Calculated properties

(P₄S₄)(NH₃)₂ in P1 (gap: HSE06, wavelength: 589, thickness: 500) was studied in r²SCAN+D4 with independent particles and HSE06's gap, at 589 nm, where its index of refraction at λ = 589 nm (if hν is below the direct bandgap) equals 2.24 and its birefringence at 589 nm (if below the direct band gap) equals 0.087. anti-La2O3-type magnesium nitride was studied in HSE06, where its calculated electronic band gap equals 2.81 eV. In the lab, Mg3N2 (Ia-3) shows a band gap of 2.8 eV. La(CN₂)I in P2₁/m was studied in r²SCAN+rVV10, where its net spin moment equals 0.00 Bohr magnetons per atom. NaAuTe in P63/mmc (no spin) was studied in r²SCAN+rVV10, where its crystallographic density D_x equals 7.47 g/cm^3, its cohesive energy equals 3.05 eV per atom and its density of states at the Fermi energy equals 0.03 per eV per atom. BeSnF₄ in P4/n was studied in rev-vdW-DF2, where its crystallographic density D_x equals 4.27 g/cm^3. Within r2SCAN, Zr₂ON₂ in Fddd is found to have a signed distance to the hull of all other phases (positive above) of 185 meV/atom. Ba₄GaTe₅ in C2/m was studied in r2SCAN, where its net spin moment equals 0.00 Bohr magnetons per atom. SrMnGe3 in P63/mmc was studied in PBE, where its net spin moment equals 0.43 Bohr magnetons per atom. Within r2SCAN, Hg₄FeSe₅ in Imm2 is found to have a net spin moment of 0.00 Bohr magnetons per atom. Bi₂ScO₄Br in P4/mmm was studied in r2SCAN, where its net spin moment equals 0.00 Bohr magnetons per atom. Within r²SCAN+rVV10, K₂Co(CO₃)₂ in P-1 is found to have a largest atomic magnetic moment of 2.57 Bohr magnetons and a volume magnetization μ_0M of 0.00 T. Fe2CoPt in Fm-3m was studied in r²SCAN+rVV10, where its net spin moment equals 2.21 Bohr magnetons per atom. Within r2SCAN, NaLaNiWO₆ in P2₁ is found to have a crystallographic density D_x of 7.02 g/cm^3, a signed distance to the hull of all other phases (positive above) of -3 meV/atom and a cohesive energy of 6.00 eV per atom. Within r2SCAN, MgCuSi in P4/nmm is found to have an average volume per atom of 15.7 A^3/atom. zinc polonide in F-43m was studied in HSEsol, where its formation energy equals -0.34 eV per atom. Sr₂Ca₃B₃N₆ in Fmmm was studied in r²SCAN+rVV10, where its formation energy equals -1.31 eV per atom. La₂MgSb₄ in Pccm was studied in r2SCAN, where its net spin moment equals 0.00 Bohr magnetons per atom. Na2Tl2Pb in P41212 was studied in r2SCAN, where its net spin moment equals 0.00 Bohr magnetons per atom. Within r²SCAN+rVV10, lithium scandate in I4₁/amd is found to have a crystallographic density D_x of 3.47 g/cm^3, a signed distance to the hull of all other phases (positive above) of -72 meV/atom and a cohesive energy of 6.18 eV per atom. Within r2SCAN, Na₂CoFe₂O₅ in P2₁ is found to have an average volume per atom of 13.0 A^3/atom. Within PBE, Ni4CuAl3 in Im-3m is found to have a calculated electronic band gap of 0.00 eV. Within r²SCAN+rVV10, In2HfI6 in P21/c is found to have an average volume per atom of 38.9 A^3/atom. Y₃Mg₂Ga₃ in P6₃/mcm was studied in PBE, where its net spin moment equals 0.00 Bohr magnetons per atom. Pd₄SbTe₇ in P3m1 was studied in vdW-DF-cx, where its formation energy equals -0.34 eV per atom. Within HSE06 with spin-orbit coupling, La2PdPtBi2 in I-42d is found to have an E_g,dir − E_g (HSE06+SOC) of 0.00 eV and a HSE06 energy gap without minus with spin-orbit interaction of 0.26 eV. Cd₂HfTiO₆ in R3 was studied in an optimally tuned hybrid (PBE-based), where its tuned short-range exact-exchange admixture equals 22.7 % and its spread of the Wannier function used for tuning equals 1.52 Å². Within r²SCAN+U+rVV10, corundum-type cobalt(III) oxide is found to have an average volume per atom of 8.4 A^3/atom. BaHfTe₃ in P6₃mc was studied in HSEsol, where its average volume per atom equals 34.1 A^3/atom. Within HSE06, RbCaSb in P4/nmm is found to have a calculated minimum direct band gap of 2.27 eV, a crystallographic density D_x of 3.32 g/cm^3 and a signed distance to the hull of all other phases (positive above) of -94 meV/atom. Within r²SCAN+U, TlCuCoWO₆ in P-1 is found to have an average volume per atom of 13.9 A^3/atom. Rb₂Ba(O₂)₂ in I-42d was studied in r2SCAN, where its calculated minimum direct band gap equals 2.87 eV. Within PBE, ZrBeSi in P-6m2 is found to have a formation energy of -0.75 eV per atom.